C4H12CuN2O4 (P21/c): theory against experiment

Volume: calculated: SevenNet-0+D3(BJ) (machine-learned potential) 8.46 Å³/atom; rVV10 8.373 Å³/atom; HSE06+D3 8.288 Å³/atom; r2SCAN+D3(BJ) 8.104 Å³/atom; r2SCAN+rVV10 8.04 Å³/atom | lab: 8.71 Å³/atom (295 K, diffraction)